Calculated properties

r2SCAN+rVV10 run on monoclinic Al1 Cl6 Co1 [C2/m, #12] finished: a = 11.60 Å, unit cell dimension b = 10.07 Å, c lattice constant = 5.817 Å, D_calc = 2.964 g/cm³, mean nearest-neighbour (NN) spacing = 2.262 Å, lattice angle β of the conventional cell = 100.1 °
r²SCAN run on rhombohedral O6 Ti1 Y3 [R3, #146] finished: a = 5.661 Å, c lattice constant = 14.47 Å, D_calc = 5.095 g/cm³, mean nearest-neighbour (NN) spacing = 2.127 Å
PBEsol run on tetragonal Co1 Pb1 S2 [P4/nmm, #129], FM finished: a = 4.125 Å, c lattice constant = 8.690 Å, D_calc = 7.418 g/cm³, mean nearest-neighbour (NN) spacing = 2.399 Å
r²SCAN run on monoclinic Bi1 O2 [C2/c, #15] finished: a = 12.42 Å, unit cell dimension b = 5.182 Å, c lattice constant = 5.603 Å, D_calc = 9.328 g/cm³, mean nearest-neighbour (NN) spacing = 2.114 Å, lattice angle β of the conventional cell = 107.9 °; vs expt.: a = 12.367, b = 5.118, c = 5.567 Å (powder diffraction, on the paper's own axes)
r²SCAN run on Cs2Hg2Br2I3Cl [Pm], +1.6% uniaxial strain along [001] finished: a = 8.080 Å, unit cell dimension b = 6.776 Å, c lattice constant = 8.880 Å, D_calc = 4.491 g/cm³, mean nearest-neighbour (NN) spacing = 2.825 Å, d_min(I–first shell) = 2.745 Å
HSE06+D3 run on monoclinic C6 F4 I2 [P21/c, #14] finished: a = 8.135 Å, unit cell dimension b = 6.046 Å, c lattice constant = 9.289 Å, D_calc = 2.976 g/cm³, mean nearest-neighbour (NN) spacing = 1.466 Å, lattice angle β of the conventional cell = 101.0 °; vs expt.: a = 6.219, b = 11.617, c = 5.788 Å (180 K, X-ray diffraction, on the paper's own axes)
r2SCAN+D3(BJ) run on trigonal Hf2 Nb1 S8 Zr1 [P3m1, #156] finished: a = 3.573 Å, c lattice constant = 23.40 Å, D_calc = 5.118 g/cm³, mean nearest-neighbour (NN) spacing = 2.526 Å, d_min(Zr–first shell) = 2.542 Å, first-shell Zr bond distance (max.) = 2.543 Å
HSE06+D3 run on monoclinic C10H8 [P21/c, #14], at p = 1.5 GPa finished: a = 7.570 Å, unit cell dimension b = 5.762 Å, c lattice constant = 7.761 Å, D_calc = 1.374 g/cm³, mean nearest-neighbour (NN) spacing = 1.118 Å, d_min(H–first shell) = 1.081 Å; vs expt.: C10H8 (P21/c): a = 8.147, b = 6.003, c = 8.293 Å (single crystal, 295 K, synchrotron single-crystal X-ray diffraction, on the paper's own axes)
r²SCAN run on rhombohedral C1 Ge1 Si8 [R3m, #160] finished: a = 3.726 Å, c lattice constant = 45.90 Å, D_calc = 2.792 g/cm³, mean nearest-neighbour (NN) spacing = 2.224 Å
r²SCAN run on triclinic B1 C2 Sc2 W2 [P1, #1], biaxially strained by +1.6% in the (001) plane finished: a = 5.849 Å, unit cell dimension b = 6.482 Å, c lattice constant = 6.383 Å, D_calc = 8.523 g/cm³, mean nearest-neighbour (NN) spacing = 2.156 Å, d_min(C–first shell) = 2.053 Å
r²SCAN run on trigonal Al2 In1 [P-3m1, #164] finished: a = 3.009 Å, c lattice constant = 7.445 Å, D_calc = 4.800 g/cm³, mean nearest-neighbour (NN) spacing = 2.883 Å, d_min(In–first shell) = 3.009 Å, first-shell In bond distance (max.) = 3.137 Å
r²SCAN run on orthorhombic Se1 Zr3 [Cmcm, #63], uniaxially strained by +4.5% along [010] finished: a = 3.669 Å, unit cell dimension b = 10.78 Å, c lattice constant = 8.590 Å, D_calc = 6.894 g/cm³, mean nearest-neighbour (NN) spacing = 2.799 Å, d_min(Se–first shell) = 2.756 Å